Calculated properties

At the HSE level, CaCu2Ga (R-3m) shows an elastic modulus C13 of 15.95 GPa, an elastic modulus C33 of 77.94 GPa, an elastic modulus C44 of 16.34 GPa, an isotropic Poisson ratio (VRH) of 0.262, a longitudinal acoustic velocity (polycrystalline average) of 4.399 km s⁻¹ and a shear sound speed (polycrystalline) of 2.497 km s⁻¹. According to r²SCAN, Ta2MoPd9 (P4/mmm, No. 123) ((001) biaxial strain, ε = +2.4%) has a near-Fermi-level density of states (DOS, window half-width ≈ 0.4 eV) of 0.676 states/eV per atom, an electron spin polarization in an energy window around E_F of 37.98 % and a highest spin magnetic moment among all atomic sites of 2.640 μB. According to r²SCAN, Mo3PtB4 (Pmmm, No. 47) (+1.5% strain along [100], no Poisson relaxation) has an average nearest-neighbor distance ⟨d_NN⟩ of 2.078 Å, a shortest Pt–X distance (X in the first shell) of 2.369 Å and a first-shell Pt bond distance (max.) of 2.369 Å. According to LDA, Ca2NiO3F (P4/nmm, No. 129) has a net magnetization of 0.13 μB per atom. At the LDA level, CdInAsTe (R3m, No. 160) shows a shear modulus (VRH average) of 20.09 GPa, an E_Hill of 53.71 GPa, an elastic modulus C11 of 84.41 GPa, an elastic modulus C12 of 39.78 GPa, an elastic modulus C13 of 37.25 GPa and an elastic modulus C33 of 96.68 GPa. According to LDA, HfFe5 (F-43m, No. 216) has a wavenumber of the lowest-lying optical phonon at the Brillouin zone centre (negative if imaginary) of 161.5 cm^-1. According to EAM (force field), Co4Ag3 (R-3m, No. 166) (+1.5% strain along [11-20], no Poisson relaxation) has an energy relative to the unstrained structure of 2.153 meV/atom and a uniaxial stress (tension positive) of 3.264 GPa. At the r²SCAN level, YScN2 (R-3m) shows an E_f of -2.07 eV per atom. According to GGA-PBEsol, Hf2IrRhMn2Ga2 (P-4m2, No. 115) has a near-Fermi-level density of states (DOS, window half-width ≈ 0.2 eV) of 1.166 states/eV per atom, an electron spin polarization in an energy window around E_F of -92.25 % and a highest spin magnetic moment among all atomic sites of 1.192 μB. According to PBEsol+D3, Ca5Bi2O2 (P4/mmm) (+3.6% biaxial strain in the (001) plane) has an energy relative to the unstrained structure of 24.34 meV/atom and a mean biaxial stress (tension positive) of 4.390 GPa. At the rev-vdW-DF2 level, Al2SeSCl2 (Pm, No. 6) (uniaxial [010] strain of +1.2%) (remark: doubtful) shows a direction-averaged hole mass m_h (harmonic mean) of 1.390 m0. At the MS2 level, Ga2Se2Te (I41md, No. 109) ((100) biaxial strain, ε = +1%) shows a calculated lowest direct band-gap energy E_dir of 2.114 eV. At the r2SCAN0 level, ordered CuIn0.5Al0.5S1.5Te0.25Se0.25 (P1, No. 1) (1.5 GPa) shows a calculated E_gap of 2.85 eV. According to r²SCAN, TiNbAlC (P-3m1, No. 164) (ordered P-3m1 structure with 0% unlike-atom pairs) has a near-Fermi-level density of states (DOS, window half-width ≈ 0.4 eV) of 0.327 states/eV per atom. According to GW (G0W0 from r2SCAN), ordered K0.25Rb0.75LiTe (Pmm2, No. 25) has a calculated E_gap of 3.82 eV. At the GGA-PBEsol level, Hf2CoNi3Si4 (Cm, No. 8) shows an average volume per atom of 13.2 Å3/atom. According to rVV10, SnPt2S3Se3 (P3m1, No. 156) ((0001) biaxial strain, ε = -0.8%) has an average volume per atom of 21.8 Å3/atom. According to r²SCAN, W3SeS (Cmcm, No. 63) (remark: doubtful) has a near-Fermi-level density of states (DOS, window half-width ≈ 0.2 eV) of 0.663 states/eV per atom. At the vdW-DF-C09 level, RbKTe5 (Cm, No. 8) shows an average volume per atom of 37.0 Å3/atom. According to GGA-PBEsol, FePdB2 (Imma, No. 74) (collinear AFM, moments changing sign from one (100) plane to the next) has a near-Fermi-level density of states (DOS, window half-width ≈ 0.4 eV) of 0.545 states/eV per atom, a highest spin magnetic moment among all atomic sites of 0.815 μB and a relative energy vs. the run started from ferromagnetic order of 10.31 meV per Fe atom. At the r2SCAN+D3(BJ) level, AgSe2O5 (C2/c, No. 15) shows an average volume per atom of 15.0 Å3/atom. According to GGA-PBEsol, VZn7 (Fm-3m, No. 225) has an average volume per atom of 13.8 Å3/atom. According to r²SCAN, KMg3CdP3 (Pmm2, No. 25) has a calculated lowest direct band-gap energy E_dir of 1.840 eV. According to r2SCAN+rVV10+SOC, ordered InTeCl0.5Br0.5 (Cm, No. 8) has an E_f of -0.79 eV per atom. According to GGA-PBEsol, La2Ti2O7 (P21) has a wavenumber of the lowest-lying optical phonon at the Brillouin zone centre (negative if imaginary) of 43.05 cm^-1, a mean clamped-ion dielectric constant of 5.726 and a direction-averaged n(0) of 2.393. At the LDA level, L12 PdCu3 (Pm-3m) shows an average volume per atom of 11.7 Å3/atom. Experiment gives PdCu3 (Pm-3m) a volume of 12.56 Å³/atom (diffraction). At the PBEsol0 level, C11H15AgCl2N2O2 (P1, No. 1) shows a calculated lowest direct band-gap energy E_dir of 2.354 eV. At the SevenNet-0 (machine-learned potential) level, AlB2-type chromium diboride shows an average volume per atom of 7.7 Å3/atom. Experiment gives CrB2 (P6/mmm) a volume of 7.82 Å³/atom (diffraction). At the GGA-PBEsol level, LaVGeN (P4/nmm, No. 129) shows an average volume per atom of 16.4 Å3/atom. According to GGA-PBEsol, LaZrPd6 (P4/mmm, No. 123) has a near-Fermi-level density of states (DOS, window half-width ≈ 0.2 eV) of 0.176 states/eV per atom. At the GGA-PBEsol level, ordered Mg0.5Zn0.5ZrPt2 (R3m, No. 160) (ordered R3m structure with 50% unlike-atom pairs) shows an average volume per atom of 16.9 Å3/atom. According to r2SCAN-L, manganese aluminum (MnAl) (Pm-3m, No. 221) ((110) biaxial strain, ε = -0.5%) has an average volume per atom of 12.5 Å3/atom.